DFT results

Formula, Space group, System, experiment, Method, Result
NiPS, "Pmn2₁, no. 31", -, -, r²SCAN, absorptive part of the interband relative permittivity at 0.5 eV 50; absorptive part of the interband relative permittivity at 0.75 eV 30; absorptive part of the interband relative permittivity at 1 eV 19; absorptive part of the interband relative permittivity at 1.25 eV 17; absorptive part of the interband relative permittivity at 1.5 eV 13; absorptive part of the interband relative permittivity at 2 eV 9.8
SrCaPdAl, "R3m, no. 160", -, -, r²SCAN+rVV10, V_zz at the Al nucleus 2.80 ×10²¹ V/m²; electric field gradient asymmetry η at the aluminum nucleus 0.00; magnitude of e²qQ/h at the Al site 9.93 MHz; max. NQR freq. (Al) 2.98 MHz
LaPdCd, P-62m, -, -, r²SCAN, V/N 23.9 Å3/atom
WNiB2, Pnma, -, -, r²SCAN, absorptive part of the interband relative permittivity at 3 eV 15; absorptive part of the interband relative permittivity at 5 eV 12
Cs₂TlPuBr₆, "Pmmn, no. 59", -, -, r²SCAN+U, V/N 44.6 Å3/atom
K₂SeO₄, "Fddd, no. 70", -, "K2SeO4 (Pnma): refractive index 1.539 (at 589 nm, middle principal value)", r²SCAN shifted to the HSE06 gap, refractive index extrapolated to infinite wavelength 1.56; ε_∞ 2.42; 589 nm refractive index 1.57; long-wavelength refractive-index anisotropy 0.013; birefringence at 589 nm 0.014; Abbe number V_d 59
HoBe₃As₃, "R3̄, no. 148", -, -, r²SCAN, energy offset between the first and second valence bands 0.00 eV
ScRuPtIn, "F4̄3m, no. 216", Ru-99 Moessbauer spectrometry, -, r²SCAN, isomer shift at Ru nuclei with respect to a metallic Ru absorber -0.66 mm/s; signed quadrupole coupling constant (QCC) of Ru 0.00 mm/s
Hf₃CoRu₂, "P4/mmm, no. 123", -, -, r²SCAN, average partial charge on hafnium by Bader partitioning 1.51 e; average partial charge on cobalt by Bader partitioning -1.27 e; average partial charge on ruthenium by Bader partitioning -1.62 e
Ag₂CrO₄, "Fd3̄m, no. 227", -, "Ag2CrO4 (orthorhombic, Pnma): band gap 1.82 eV (powder, UV-vis diffuse reflectance)", HSE06, calculated minimum direct band gap 2.50 eV; bandgap calculated with spin–orbit coupling (SOC) 2.44 eV
CeSb, Fm-3m, -, -, r²SCAN+rVV10, average partial charge on cerium by Bader partitioning 1.57 e; average partial charge on antimony by Bader partitioning -1.57 e
Y₂Ni₃Al₅, "Cmc2₁, no. 36", -, -, r²SCAN, absorptive part of the interband relative permittivity at 0.5 eV 84; absorptive part of the interband relative permittivity at 0.75 eV 50; absorptive part of the interband relative permittivity at 1 eV 38; absorptive part of the interband relative permittivity at 1.25 eV 26; absorptive part of the interband relative permittivity at 1.5 eV 20; absorptive part of the interband relative permittivity at 2 eV 19
C₃H₇ClN₈, "P1̄, no. 2", -, -, r²SCAN+rVV10, electron mass 11° off the a-axis 2.3 m₀; effective mass of electrons (18° from the normal to the a–c plane) 12 m₀; electron effective mass along a direction 16° from the reciprocal axis c* 20 m₀
TmHIBr, "R3m, no. 160", -, -, r²SCAN+rVV10, nearest-neighbour bond length d(Tm–H) 2.21 angstrom; nearest-neighbour bond length d(Tm–Br) 2.89 angstrom; nearest-neighbour bond length d(H–I) 3.04 angstrom
NH4Al(BH4)4, Fddd, -, -, r²SCAN+rVV10, electron effective mass 1.30 m₀
C₈H₈Cu₃I₃N₆S, "P1̄, no. 2", -, -, r²SCAN+rVV10, electron effective mass 4.20 m₀